formula & symmetry & case & theory & theoretical bandgap energy [eV] & observed \\
\hline
In$_{4}$Mn$_{3}$Zn$_{2}$Bi$_{2}$Te$_{8}$ & C2, No. 5 & - & HSE06 & 1.3 & - \\
GaCuCs$_{2}$I$_{6}$ & Imm2, No. 44 & - & HSE06 & 1.8 & - \\
Mg$_{10}$Bi$_{2}$Te$_{7}$ & P2$_{1}$, No. 4 & - & HSE06 & 2.0 & - \\
IrAlFe$_{2}$O$_{6}$ & Pnnm, No. 58 & - & r2SCAN & 0.3 & - \\
ordered MoSe$_{0.5}$S$_{1.5}$ & P3m1, No. 156 & - & HSE06 & 1.2 & MoSe0.5S1.5 (alloy, P63/mmc): optical gap 1.79 eV (1 layer, photoluminescence) \\
IrV & Pm$\bar{3}$m, No. 221 & - & r2SCAN & 0.0 & - \\
Ti$_{2}$Pb$_{3}$O$_{7}$ & I4/mmm, No. 139 & - & HSE06 & 2.6 & - \\
AlGaZnAs$_{2}$Se & Pmn2$_{1}$, No. 31 & - & HSE06 & 1.9 & - \\
3R-copper scandium oxide & - & - & r2SCAN+U+rVV10 & 3.0 & optical gap 3.88 eV (3-layer polytype, powder, UV-vis absorption spectra) \\
InAg$_{3}$GeO$_{5}$ & P2$_{1}$/m, No. 11 & - & r2SCAN & 0.6 & - \\
In$_{2}$Mg$_{2}$BaN$_{4}$ & I4$_{1}$/a, No. 88 & - & r2SCAN & 1.5 & - \\
AgHgBr3 & Pmn21 & - & HSE06 & 1.9 & - \\
SnPO$_{3}$Cl$_{3}$ & C2/m, No. 12 & - & HSE06 & 4.8 & - \\
HfScLaCaO$_{6}$ & P2$_{1}$, No. 4 & - & HSE06 & 6.1 & - \\
CoMg$_{2}$O$_{4}$ & Fd$\bar{3}$m, No. 227 & - & r2SCAN+U & 1.4 & - \\
PtMg$_{2}$Sr & Cmcm, No. 63 & - & r2SCAN & 0.0 & - \\
MnPd2Au2 & C2/m & - & r2SCAN & 0.0 & - \\
pyroxmangite (manganese(II) metasilicate) & - & - & r2SCAN+U & 3.2 & - \\
Tl4In2Se5 & P21/c & - & HSE06+D3 & 0.8 & - \\
SrAu3Al4 & P4/mmm & - & r2SCAN & 0.0 & - \\
Sc$_{2}$Sr$_{3}$O$_{6}$ & R$\bar{3}$c, No. 167 & - & HSE06 & 5.2 & - \\
K$_{4}$S$_{2}$CO$_{3}$ & Amm2, No. 38 & - & HSE06 & 3.0 & - \\
Na2Mn2GeO5 & Pnma & - & HSE06 & 1.8 & - \\
MoNaRb$_{2}$O$_{3}$F$_{3}$ & R3m, No. 160 & no spin & HSE06 & 5.5 & - \\